Calculated properties

With r²SCAN, we obtain for Al10Pt2WMoNb2 (Fmm2) (at 5 GPa) a volume of 14.8 Å³ per atom.
Calculations on In2Sr2Se5 (Ima2) with GW (G0W0 from r2SCAN) yield a calculated smallest direct gap of 0.975 eV.
Calculations on a two-dimensional (2D) nanosheet of ordered SnSe0.5Te0.5 (biaxially strained in plane by +2%) with evGW0@r2SCAN yield a calculated band gap of 2.00 eV.
With HSE, we obtain for Pb2HfBaO6 (F-43m) an onset of strong absorption (10 per μm) of 4.819 eV, a reflectance at 589 nm of 14.10 %, a refractive index at 589 nm of 2.203, an extinction coefficient at 589 nm of 0.000, a refractive index at 193 nm of 1.980 and an extinction coefficient at 193 nm of 0.943.
Calculations on Fe2CrSi3 (Cmmm) with HSE yield a calculated band gap of 0.00 eV.
Calculations on NiTa7 (I4/mmm) with WC yield a density of states within about 0.2 eV of the Fermi level of 0.739 states/eV per atom.
With GGA-PBEsol, we obtain for ordered Mo1.5W1.5Si (R32) (biaxial ε∥ = +1%, (0001) plane) a volume of 14.7 Å³ per atom.
With rev-vdW-DF2, we obtain for BiLiCa (P63/mmc) a bulk modulus of 33 GPa.
With r2SCAN+D3(BJ)-ATM, we obtain for Sc5Cu4Al (P4/mmm) (remark: doubtful: it includes the strain energy of another functional's geometry) an energy of formation of -0.33 eV per atom.
With GGA-PBEsol, we obtain for FePdSrSb2 (F222) a net moment of 0.00 μB per atom.
Calculations on TiCoCu (P4/nmm) with vdW-DF-cx yield a net moment of 0.13 μB per atom.
Calculations on Al4NiCo5Ti2 (I4/mmm) with OFR2 yield a density of states within about 0.4 eV of the Fermi level of 0.687 states/eV per atom.
With HSE, we obtain for Pb3O4 (Pbam) a calculated band gap of 1.87 eV. When Pb3O4 (P42/mbc) is measured, the band gap is 2.1 eV (n-type).
Calculations on GaAlO3 (C2/c) with HSE yield an energy of formation of -2.60 eV per atom.
With GGA-PBEsol, we obtain for Hg2TlNaSb2 (P-3m1) an elastic constant C44 of 14.20 GPa, a Poisson's ratio (Hill average) of 0.301, a longitudinal speed of sound in a polycrystal of 2.222 km/s, a transverse speed of sound in a polycrystal of 1.186 km/s and an elastic Debye temperature of 129.9 K.
Calculations on Ta2O5 (Pbam) with GLLB-SC (remark: doubtful) yield a hole mass (harmonic mean over directions) of 5.397 m_e.
With rVV10, we obtain for C2H7NS (Cc) (at 1.5 GPa) a volume of 8.7 Å³ per atom. Experimentally, C2H7NS (Cc) at ambient pressure has a volume of 9.54 Å³/atom (193 K, diffraction).
Calculations on PbSnO2 (Pmmn) with r2SCAN+rVV10 yield a median energy of the optical transitions of 1.900 eV.
Calculations on SnCr2MnSe6 (R3) with r²SCAN yield a largest spin moment on one atom of 4.392 μB.
Calculations on Cd4CuPd5 (P4/mmm) with SOGGA yield a density of states within about 0.2 eV of the Fermi level of 0.272 states/eV per atom.
Calculations on Mo7W5 (P2/m) (biaxial ε∥ = +2%, (001) plane) with GGA-PBEsol yield a density of states within about 0.4 eV of the Fermi level of 0.566 states/eV per atom, an energy relative to the unstrained cell of 17.99 meV/atom and a mean in-plane stress, positive in tension of 9.553 GPa.
Calculations on Zn2Ca3As4 (C2/m) with r²SCAN yield an energy of formation of -1.00 eV per atom.
Calculations on Sc6ZnAl5 (Cmmm) with PET-OMat-S (machine-learned potential) yield a lowest optical phonon at the zone centre (negative if imaginary) of 53.10 cm⁻¹.
With PET-MAD-S 1.6 (machine-learned potential), we obtain for ordered CoGa0.75Al0.25 (R-3m) (at 1.5 GPa) a volume of 11.3 Å³ per atom.
With HSE, we obtain for Mg2Zn2S3Te (R3m) a calculated band gap of 1.29 eV.
With GGA-PBEsol, we obtain for InCo8Zr3 (P3m1) (spin-polarized, FM) (remark: without LO-TO splitting) a top optical phonon of 313 cm⁻¹.
With r²SCAN, we obtain for RuRbSe2 (C2/c) (at 1.5 GPa) a volume of 27.1 Å³ per atom.
Calculations on MnNi6Zn (P-6m2) (-2.4% uniaxial strain along [1-100]) with GGA-PBEsol (remark: doubtful) yield an energy relative to the unstrained cell of 4.873 meV/atom.
Calculations on Pb3GeO5 (P-43m) with AM05 (remark: doubtful) yield a hole mass (harmonic mean over directions) of 0.750 m_e.
Calculations on NiAs-type MgTe (P63/mmc) (+4.5% biaxial strain in the (0001) plane) with LDA (VWN) yield a hole mass (harmonic mean over directions) of 0.198 m_e.
With PET-OMat-S (machine-learned potential), we obtain for rock-salt RbH (Fm-3m) a longitudinal speed of sound in a polycrystal of 2.942 km/s, a transverse speed of sound in a polycrystal of 1.816 km/s and an elastic Debye temperature of 197.1 K.
With vdW-DF-cx, we obtain for AlVRh2 (Fm-3m) (remark: doubtful: it includes the strain energy of another functional's geometry) an energy of formation of -0.63 eV per atom.